Computed values

Task: estimate the PET-OMat-S (machine-learned potential) result for C14 Mn2Zr (uniaxial strain ∥ [11-20]: +0.75%).
Answer: energy relative to the unstrained structure 0.156 meV per atom and σ_uniaxial (tensile > 0) 0.463 GPa

Q: What does PBE+U give for KFeZrF7 in Cmcm?
A: The unit-cell parameter a is 6.656 Å, the b is 10.99 Å and the c lattice constant is 8.278 Å.

Task: estimate the r2SCAN meta-GGA result for PdCuOSe in Cm, No. 8.
Answer: calculated E_gap 0.00 eV

Q: What does PET-MAD-S 1.6 (machine-learned potential) give for AlN in P6_3/mmc, No. 194?
A: The elastic-constant Debye temperature TD is 1104 K.
In the lab, AlN (P63mc) shows a Debye temperature of 970 K (300 K).

Task: estimate the DFT (PBEsol) result for MnCuS2 in R-3m, No. 166.
Answer: E_form -0.41 eV per atom

Q: What does DFT (PBEsol) give for Zr2N2O in I4/mmm, No. 139 (remark: doubtful)?
A: The electron effective mass m* is 0.32 m0.

Task: estimate the DFT-LDA result for MnTe2 in Pa-3.
Answer: D(E) averaged from about 0.4 eV below to about 0.4 eV above EF 0.943 states/eV per atom, spin polarization near EF -79.61 % and maximum local spin moment 1.164 μ_B
As measured, it has an ordered moment of 4.28 μB (for Mn, at 4 K).

Q: What does PET-OMat-S (machine-learned potential) give for MoO2Se in P4/mmm?
A: The volume per atom is 18.3 A^3/atom.

Task: estimate the r2SCAN meta-GGA result for YAlO3 in P3m1.
Answer: mass density 4.462 g/cm3, mean nearest-neighbor separation 1.952 Å, unit-cell parameter a 3.306 Å, c lattice constant 6.444 Å and avg. NN distance at the Al site (4 neighbors) 1.884 Å
Experimentally, YAlO3 (perovskite, Pnma) has a density of 5.35 g/cm³ (from unit-cell volume).

Task: estimate the DFT (PBE) result for Zr2BaPbO6 in P4/mmm, No. 123 (uniaxial strain ∥ [100]: -2%).
Answer: energy relative to the unstrained structure 4.925 meV per atom and σ_uniaxial (tensile > 0) -5.470 GPa

Q: What does DFT (PBEsol) give for TiVO4 in Pc (+1.5% biaxial strain in the (010) plane)?
A: The volume per atom is 10.2 A^3/atom.

Q: What does r2SCAN meta-GGA give for Ni4InGaZn2 in Pmmm?
A: The D(E) averaged from about 0.2 eV below to about 0.2 eV above EF is 0.523 states/eV per atom.

Q: What does GLLB-SC give for Ge2SeTe in R-3m?
A: The calculated E_gap is 0.63 eV.

Q: What does DFT (PBE) give for Co3FeLi4O8 in R-3m, No. 166?
A: The maximum local spin moment is 0.977 μ_B.

Task: estimate the DFT (PBE) result for MoCrO6 in P4mm, No. 99 (constrained to the WMoO6 lattice) (remark: doubtful).
Answer: lowest ω_opt(Γ) (< 0 if imaginary) -624.8 1/cm

Q: What does PBEsol+D3 give for C in Fd-3m, No. 227?
A: The electron effective mass m* is 0.39 m0.
When it is measured, the electron mass is 0.386 m_e (diamond, single crystal, conductivity, time-resolved cyclotron resonance).

Task: estimate the MACE-MPA-0 (machine-learned potential) result for CrGeSeTe in R3m, No. 160.
Answer: lowest ω_opt(Γ) (< 0 if imaginary) 62.99 1/cm

Task: estimate the revPBE result for ordered PbS0.2Te0.8 in I4/mmm, No. 139 (uniaxial strain ∥ [100]: +3%).
Answer: calculated minimum direct band gap 0.600 eV

Q: What does PET-MAD-S 1.6 (machine-learned potential) give for hexagonal TiBaO3 (uniaxial strain ∥ [1-100]: -2%)?
A: The energy relative to the unstrained structure is 3.915 meV per atom and the σ_uniaxial (tensile > 0) is -4.833 GPa.

Q: What does r2SCAN meta-GGA give for Zn2Ni7CoLa2 in P-6m2, No. 187 (+2% (0001) biaxial strain)?
A: The D(E) averaged from about 0.4 eV below to about 0.4 eV above EF is 0.788 states/eV per atom, the spin polarization near EF is -42.29 % and the maximum local spin moment is 1.609 μ_B.

Task: estimate the DFT (PBE) result for MnYB3C in Pbam, No. 55.
Answer: E_form -0.46 eV per atom

Q: What does DFT (PBEsol) give for B2NP in R3m, No. 160 (ε_biax = +1.6% in the (11-20) plane, all other strains zero)?
A: The calculated E_gap is 0.00 eV.

Task: estimate the HSE06@PBE result for GeSi5N8 in Pm.
Answer: calculated E_gap 5.44 eV

Q: What does vdW-DF-cx give for CaF2-type NiSi2?
A: The lowest ω_opt(Γ) (< 0 if imaginary) is 306.3 1/cm.

Task: estimate the WC result for Ge2SbGaTe5 in P3m1 (+1% biaxial strain in the (0001) plane) (remark: doubtful).
Answer: D(E) averaged from about 0.2 eV below to about 0.2 eV above EF 0.270 states/eV per atom

Q: What does DFT (PBE) give for ordered In0.5GaAl0.5O3 in R3, No. 146 (ε_biax = +2.4% in the (0001) plane, all other strains zero) (remark: doubtful)?
A: The orientationally averaged effective hole mass (harmonic average) is 1.724 m0.

Task: estimate the PBE+U result for Pb3ZrTi2O9 in Cmm2 (+4.5% shear strain between [010] and [100]).
Answer: electron effective mass m* 0.35 m0

Q: What does GFN1-xTB (tight binding) give for AlB7N6P2 in Pm, No. 6 (external pressure of 0.5 GPa)?
A: The D(E) averaged from about 0.4 eV below to about 0.4 eV above EF is 0.164 states/eV per atom.

Q: What does PW91 give for MoGeSi in P21/m?
A: The D(E) averaged from about 0.4 eV below to about 0.4 eV above EF is 0.131 states/eV per atom.

Q: What does PBE0@PBE give for a free-standing 2D crystal of InS?
A: The ionization potential is 6.54 eV.

Task: estimate the DFT (PBEsol) result for Cs2BaSnBr2Cl4 in I4/mmm.
Answer: electron effective mass m* 0.49 m0

Task: estimate the HSE06@PBE result for Sn2PbBaO6 in P4/mmm, No. 123 (sheared by +1.2% between the [100] and [001] axes).
Answer: calculated E_gap 2.85 eV